DFT results

Co₂Cu₅Al₅ [P3m1, no. 156], Pt at the Co position (next to 6 Al and 6 Co), 25% Pt substitution by r2SCAN meta-GGA → lattice parameter a 2.728 Å, average of the 12 shortest interatomic distances from the doping site 2.682 Å, relative change in volume per atom 2.482 %
TiNbNi [Ima2, no. 46] by r2SCAN meta-GGA → lattice parameter a 4.858 Å, lattice constant b 6.095 Å, unit-cell edge length c 6.100 Å
Ta₃TiC₂Sn₂ [P3m1, no. 156] by r2SCAN meta-GGA → lattice parameter a 3.239 Å, unit-cell edge length c 13.64 Å, mass density 11.42 g/cm^3, mean nearest-neighbour distance 2.370 Å, minimum interatomic distance 2.151 Å
Cu₅In [P6̄2m, no. 189], Cd at the In position, 1/6 substitution by r2SCAN meta-GGA → lattice parameter a 4.593 Å, unit-cell edge length c 4.268 Å, average of the 12 shortest interatomic distances from the doping site 2.673 Å, relative change in volume per atom -0.155 %
SnInS₂Br [P2₁/m, no. 11] by r2SCAN+rVV10 → lattice parameter a 6.379 Å, lattice constant b 5.485 Å, unit-cell edge length c 7.966 Å, mass density 4.525 g/cm^3, mean nearest-neighbour distance 2.518 Å, lattice angle β of the conventional cell 96.22 degrees
YZr₁₁Ti₁₂Ir₁₂ [Cm, no. 8] by r2SCAN meta-GGA → lattice parameter a 8.993 Å, lattice constant b 16.18 Å, unit-cell edge length c 8.992 Å
Co2ZrSi2 [I4/mmm], Hf substituting for Co, 1 in 10 by r2SCAN meta-GGA → lattice parameter a 3.754 Å, unit-cell edge length c 9.867 Å, average of the 4 shortest interatomic distances from the doping site 2.498 Å, relative change in volume per atom 4.718 %
In5Al2P7 [P1], Ga substituting for In (site 3 of 5), 1 in 10 by r2SCAN meta-GGA → lattice parameter a 4.062 Å, lattice constant b 7.033 Å, unit-cell edge length c 12.19 Å, average of the 4 shortest interatomic distances from the doping site 2.386 Å, relative change in volume per atom -1.664 %
Sc₃RhAl₃Si₂ [P6̄2m, no. 189], Sn at the Al position, 1/9 substitution by r2SCAN meta-GGA → lattice parameter a 6.649 Å, unit-cell edge length c 4.058 Å, average of the 12 shortest interatomic distances from the doping site 2.930 Å, relative change in volume per atom 1.479 %
HfRhNiZn [I4̄m2, no. 119], Mo at the Hf position, 1/8 substitution by r2SCAN meta-GGA → lattice parameter a 4.011 Å, unit-cell edge length c 7.087 Å, average of the 12 shortest interatomic distances from the doping site 2.673 Å, relative change in volume per atom -1.078 %
monoclinic Y2O3 [C2/m], Au substituting for Y (site 1 of 3), 8.33% Au by r2SCAN meta-GGA → lattice parameter a 14.05 Å, lattice constant b 3.507 Å, unit-cell edge length c 8.605 Å, average of the 7 shortest interatomic distances from the doping site 2.496 Å, relative change in volume per atom 1.497 %
CoVO₄ [C2/m, no. 12] by r2SCAN meta-GGA → lattice parameter a 11.61 Å, lattice constant b 3.658 Å, unit-cell edge length c 6.261 Å
UIrAl [P-62m] by DFT (PBEsol) → lattice parameter a 6.795 Å, unit-cell edge length c 4.085 Å, mass density 13.94 g/cm^3, mean nearest-neighbour distance 2.704 Å, minimum interatomic distance 2.598 Å; vs measured: a = 6.958 Å (295 K)
Sr₅Ga₂Al₃Sn [P6̄m2, no. 187], Si at the Ga position, 1/6 substitution by r2SCAN meta-GGA → lattice parameter a 5.752 Å, unit-cell edge length c 10.71 Å, average of the 3 shortest interatomic distances from the doping site 2.626 Å, relative change in volume per atom -0.543 %
delafossite CuAlO2 [R-3m], Pt substituting for Al, 1 in 16 by r2SCAN meta-GGA → lattice parameter a 2.869 Å, unit-cell edge length c 16.97 Å, average of the 6 shortest interatomic distances from the doping site 2.098 Å, relative change in volume per atom 1.826 %
La₅Y₃S₈ [R3̄m, no. 166] by r2SCAN meta-GGA → lattice parameter a 8.093 Å, unit-cell edge length c 20.17 Å
La₂Ir₄GeAs₃ [P4̄m2, no. 115] by r2SCAN meta-GGA → lattice parameter a 4.285 Å, unit-cell edge length c 10.14 Å
Ta₃W₂Mo₂P₇ [P3m1, no. 156] by r2SCAN meta-GGA → lattice parameter a 3.268 Å, unit-cell edge length c 22.70 Å
bromargyrite (silver(I) bromide) by r2SCAN meta-GGA → lattice parameter a 5.783 Å; vs measured: a = 5.78 Å (cubic)
NaH4O2I [P-1], Se substituting for I, 1 in 6 by HSE06 hybrid DFT → lattice parameter a 5.985 Å, lattice constant b 7.197 Å, unit-cell edge length c 7.051 Å, average of the 4 shortest interatomic distances from the doping site 2.576 Å, relative change in volume per atom -2.017 %
Li₄Ca₂MgSi₂N₆ [C2/m, no. 12] by HSE06 hybrid DFT → lattice parameter a 5.870 Å, lattice constant b 9.760 Å, unit-cell edge length c 5.589 Å; vs measured: a = 5.906, b = 9.817, c = 5.611 Å (single crystal, 293 K, single-crystal X-ray diffraction, on the paper's own axes)
A15 niobium-germanium, Sc at the Ge position, 12.5% Sc substitution by r2SCAN meta-GGA → lattice parameter a 5.167 Å, average of the 12 shortest interatomic distances from the doping site 2.951 Å, relative change in volume per atom 1.155 %
Ca₂Co₃O₈ [C2/m, no. 12], F at the O position (site 1 of 3), 1/16 substitution by r2SCAN meta-GGA → lattice parameter a 10.85 Å, lattice constant b 5.767 Å, unit-cell edge length c 4.888 Å, average of the 3 shortest interatomic distances from the doping site 2.055 Å, relative change in volume per atom 0.577 %
Mn₂Ga₂Ge [P3̄m1, no. 164] by DFT (PBEsol) → lattice parameter a 4.083 Å, unit-cell edge length c 4.982 Å, mass density 7.432 g/cm^3, mean nearest-neighbour distance 2.440 Å, minimum interatomic distance 2.422 Å
Hf₅ZrN₄O₆ [Cm, no. 8], F at the O position (site 2 of 6), 8.33% F substitution by r2SCAN meta-GGA → lattice parameter a 10.48 Å, lattice constant b 4.073 Å, unit-cell edge length c 10.57 Å, average of the 3 shortest interatomic distances from the doping site 2.263 Å, relative change in volume per atom 0.698 %
Hf₃V₂Se₁₀ [P1̄, no. 2], S at the Se position (site 4 of 5), 1/20 substitution by rVV10 → lattice parameter a 3.672 Å, lattice constant b 8.791 Å, unit-cell edge length c 11.47 Å, average of the 3 shortest interatomic distances from the doping site 2.508 Å, relative change in volume per atom -0.349 %
Sn₂TiO₄ [P4₂/mbc, no. 135], Mn at the Sn position, 1/8 substitution by HSE06 hybrid DFT → lattice parameter a 8.481 Å, unit-cell edge length c 5.944 Å, average of the 3 shortest interatomic distances from the doping site 1.977 Å, relative change in volume per atom -0.843 %
Zr₆MnAu [Cmmm, no. 65] by r2SCAN meta-GGA → lattice parameter a 6.709 Å, lattice constant b 14.80 Å, unit-cell edge length c 3.305 Å, mass density 8.088 g/cm^3, mean nearest-neighbour distance 2.883 Å, average distance d_avg from Au to the 14 nearest atoms 3.149 Å
trirutile zinc tantalate, C at the O position (site 1 of 2), 1/24 substitution by HSE06 hybrid DFT → lattice parameter a 4.759 Å, unit-cell edge length c 9.237 Å, average of the 3 shortest interatomic distances from the doping site 2.143 Å, relative change in volume per atom 1.117 %
FePd₂Ni₅ [I4/mmm, no. 139] by r2SCAN meta-GGA → lattice parameter a 3.664 Å, unit-cell edge length c 14.14 Å
KBa₂BiO [C2/m, no. 12] by HSE06 hybrid DFT → lattice parameter a 5.425 Å, unit-cell edge length c 5.336 Å, mass density 5.695 g/cm^3, mean nearest-neighbour distance 2.913 Å, average distance d_avg from Bi to the 12 nearest atoms 3.815 Å
GeSb₃Se₆ [P1, no. 1] by rVV10 → lattice parameter a 6.961 Å, lattice constant b 6.962 Å, unit-cell edge length c 8.376 Å